Crystal, Symmetry, Case, experiment, Functional, Remark, Result
monoclinic NbMo3As4, Pm, "neutral missing molybdenum atom (site 3 of 3), -1% biaxial strain in the (001) plane of the ordered structure, 32-atom supercell, referenced to the pure elements", -, SevenNet-0 (machine-learned potential), -, formation enthalpy 0.50 eV
cubic LiPd2Cu, Fm-3m, "indium-for-palladium substitution, 1 out of 16", -, r²SCAN+rVV10, doubtful: it includes the strain energy of another functional's geometry, energy of substitution -0.82 eV
cubic RuAl, P2_13, -, "RuAl (Pm-3m): band gap 0 eV (metallic, no gap)", DFT-LDA, -, calculated energy band gap 0.00 eV
monoclinic PtNiGeSi (010), P2_1/m, 7.1 Å thick, -, GGA-PBEsol, -, γ_surf 1.69 J/m2
orthorhombic TaTiHf4Nb2Si8, Cmmm, -, -, GGA-PBEsol, -, density of states N(E) averaged over approximately EF ± 0.4 eV 0.498 states/eV per atom
MgHg3S2O2, P3m1, -, -, DFT-LDA, -, frequency of the highest optical mode at Γ in the computed cell 422.6 1/cm
tetragonal MoGe2 (101), -, 12.4 Å thick, -, r²SCAN, doubtful: it includes the strain energy of another functional's geometry, γ_surf 1.65 J/m2
tetragonal GeO, P4/nmm, "isolated sheet, number of layers: 5", -, rev-vdW-DF2, -, electron effective mass 0.36 m_e
trigonal ordered WS0.5Te1.5, P3m1, "antimony-for-sulfur substitution, 1 out of 4", -, rev-vdW-DF2, -, energy of substitution 2.08 eV
γ-TiCu (100), P4/nmm, 9.4 Å thick, -, GGA-PBEsol, -, work function φ 3.69 eV
Bi4Sb2Te9, -, isolated sheet, -, BLYP, doubtful: it includes the strain energy of another functional's geometry, heat of formation -0.12 eV/atom
orthorhombic ordered W0.5Mo0.5Se2, Pmmn, "isolated sheet, number of layers: 2", -, PBE+D3(BJ), -, hole effective mass (harmonic mean over directions) 1.260 m_e